{"formula": "Ni5Al", "sg": "Cmmm, orthorhombic", "xc": "LDA", "mean density of states in a window of roughly ±0.2 eV centred on E_F [states/eV per atom]": 1.200, "spin polarization ratio near the Fermi energy [%]": -42.00, "largest local magnetic moment (spin contribution) [μB]": 0.255}
{"formula": "NbOs3", "sg": "Pm-3m, cubic", "xc": "HSE06", "mean density of states in a window of roughly ±0.2 eV centred on E_F [states/eV per atom]": 0.806, "mean magnitude of the group velocity on the Fermi surface [10⁵ m/s]": 6.217}
{"formula": "IrGe", "sg": "P63/mmc", "case": "on the lattice of IrSn", "xc": "MS1", "mean density of states in a window of roughly ±0.2 eV centred on E_F [states/eV per atom]": 0.547, "mean magnitude of the group velocity on the Fermi surface [10⁵ m/s]": 5.688}
{"formula": "LaRh2Si2P", "sg": "I4/mmm, tetragonal", "xc": "MS0", "mean density of states in a window of roughly ±0.2 eV centred on E_F [states/eV per atom]": 0.402}
{"formula": "HfNi5", "sg": "Cmmm, orthorhombic", "xc": "vdW-DF-cx", "mean density of states in a window of roughly ±0.2 eV centred on E_F [states/eV per atom]": 1.010}
{"formula": "Cr2Ir", "sg": "Cmcm, orthorhombic", "case": "applied [100]–[010] shear of +3.38%", "xc": "WC", "mean density of states in a window of roughly ±0.2 eV centred on E_F [states/eV per atom]": 1.188}
{"formula": "La2Au3Zn", "sg": "Pmm2", "xc": "PBEsol", "mean density of states in a window of roughly ±0.2 eV centred on E_F [states/eV per atom]": 0.733, "G_VRH [GPa]": 23.52, "Hill Young's modulus E_H [GPa]": 64.32, "direction-averaged Drude plasma frequency [eV]": 4.231, "directionally averaged resistivity–mean free path product [10⁻¹⁶ Ω m²]": 14.87, "Poisson's ratio from the Hill-averaged bulk and shear moduli": 0.367}
{"formula": "Ti2Ni3", "sg": "C2/m, monoclinic", "xc": "r²SCAN", "mean density of states in a window of roughly ±0.2 eV centred on E_F [states/eV per atom]": 0.863}
{"formula": "Cd4SnSe5", "sg": "I4/mmm, tetragonal", "case": "uniaxial strain ε = +2% along [110]", "xc": "MS1", "mean density of states in a window of roughly ±0.2 eV centred on E_F [states/eV per atom]": 0.150}
{"formula": "Sc2ZrAg3", "sg": "P4/mmm, tetragonal", "xc": "PBEsol", "mean density of states in a window of roughly ±0.2 eV centred on E_F [states/eV per atom]": 1.036, "G_VRH [GPa]": 26.56, "Hill Young's modulus E_H [GPa]": 73.26, "elastic constant C11 [GPa]": 113.8, "elastic constant C12 [GPa]": 95.77, "elastic constant C13 [GPa]": 91.85}
{"formula": "YAlC", "sg": "Cmcm, orthorhombic", "xc": "WC", "mean density of states in a window of roughly ±0.2 eV centred on E_F [states/eV per atom]": 0.138}
{"formula": "AgLa", "sg": "Pm-3m, cubic", "case": "at the lattice parameters of MgLa", "xc": "AM05", "mean density of states in a window of roughly ±0.2 eV centred on E_F [states/eV per atom]": 1.186, "mean magnitude of the group velocity on the Fermi surface [10⁵ m/s]": 4.020}
{"formula": "V2Mn", "sg": "I4/mmm, tetragonal", "case": "-1.5% (110) biaxial strain", "xc": "LDA", "mean density of states in a window of roughly ±0.2 eV centred on E_F [states/eV per atom]": 0.465, "mean magnitude of the group velocity on the Fermi surface [10⁵ m/s]": 5.610, "energy relative to the unstrained structure [meV/atom]": 6.380, "half-trace of the in-plane stress tensor (compression negative) [GPa]": -6.033}
{"formula": "L12 Ni3Al", "case": "+0.8% (001) biaxial strain", "xc": "r²SCAN", "mean density of states in a window of roughly ±0.2 eV centred on E_F [states/eV per atom]": 0.561, "mean magnitude of the group velocity on the Fermi surface [10⁵ m/s]": 3.129, "spin polarization ratio near the Fermi energy [%]": -62.69, "largest local magnetic moment (spin contribution) [μB]": 0.354, "energy relative to the unstrained structure [meV/atom]": 1.037, "half-trace of the in-plane stress tensor (compression negative) [GPa]": 1.809, "expt.": "unstrained Ni3Al (cubic Cu3Au type (L1_2), Pm-3m): ordered moment 0.075 μB (for Ni, magnetisation)"}
{"formula": "YPd2Ga", "sg": "P63/mmc, hexagonal", "case": "pressure: 9 GPa", "xc": "LDA", "mean density of states in a window of roughly ±0.2 eV centred on E_F [states/eV per atom]": 0.508}
{"formula": "ZnAgSb", "sg": "P4/nmm, tetragonal", "xc": "HSE06", "mean density of states in a window of roughly ±0.2 eV centred on E_F [states/eV per atom]": 0.281}